In experiments on unstrained BaCl2 (Pnma), the bulk modulus is 47.2 GPa. SevenNet-0 (machine-learned potential) gives BaCl2 (Fm-3m) (on the lattice of SrCl2) a B<sub>0</sub> of 59 GPa. SevenNet-0 (machine-learned potential) predicts that Ge1 Re1 Ti1 (P-62m) (uniaxial [11-20] strain of -1%) has an elastic strain energy of 0.493 meV per atom and an axial stress under uniaxial loading (tensile positive) of -1.095 GPa. GLLB-SC gives Cd3 S1 Te2 (Cm) a calculated energy gap of 0.90 eV. DFT-LDA predicts that a 2D slab of S4 Se2 Ti2 V1 has a N(E) within ~0.2 eV of E<sub>F</sub> of 0.575 states/eV per atom, a spin polarization near E<sub>F</sub> of 24.44 % and a highest spin moment of any atom of 0.359 μB. SevenNet-l3i5 (machine-learned potential) predicts that ordered Sc<sub>0.5</sub>Al<sub>0.5</sub>N (P4/mmm) (remark: without LO-TO splitting) has a highest-frequency Γ mode without LO–TO splitting of 598 cm-1. PBE+D3(BJ) predicts that In4 S1 Se1 Te2 (P3m1) ((0001) in-plane biaxial strain of -4.5%) has an atomic volume of 29.6 Å³/atom. In the lab, Lu2Si2O7 (C2/m) shows a = 6.762, b = 8.835, c = 4.711 Å (293 K, X-ray diffraction, on the paper's own axes). In the lab, unstrained Lu2Si2O7 (thortveitite type, monoclinic, C2/m) shows a density of 6.23 g/cm³. DFT (PBEsol) predicts that beta-Lu<sub>2</sub>Si<sub>2</sub>O<sub>7</sub> (uniaxial [100] strain of -2.4%) has an a-axis length of 6.584 Å, a unit cell dimension b of 8.908 Å, a c-axis length of 4.788 Å, a density ρ of 6.270 g/cc, a ⟨d<sub>NN</sub>⟩ of 1.734 Å and a shortest O–neighbor distance in the first coordination shell of 1.624 Å. rev-vdW-DF2 predicts that Mo1 Se2 Sn1 Te2 (P-6m2) has an atomic volume of 25.1 Å³/atom. DFT (PBE) predicts that Al1 Ni2 O4 (Fd-3m) (remark: doubtful) has a N(E) within ~0.4 eV of E<sub>F</sub> of 0.499 states/eV per atom and a spin polarization near E<sub>F</sub> of 77.36 %. DFT (PBEsol) predicts that Al1 C2 Ta3 (P6<sub>3</sub>/mmc) ((0001) in-plane biaxial strain of -1%) has a strain component in the direction normal to (0001) of 0.702 %. r2SCAN meta-GGA predicts that Ga1 Hg1 In1 Te4 (I-4) ((001) in-plane biaxial strain of +1.5%) (remark: without LO-TO splitting) has a highest-frequency Γ mode without LO–TO splitting of 203 cm-1. HSE06@PBE gives rock-salt MgS ((001) in-plane biaxial strain of +1.5%) a calculated energy gap of 3.68 eV.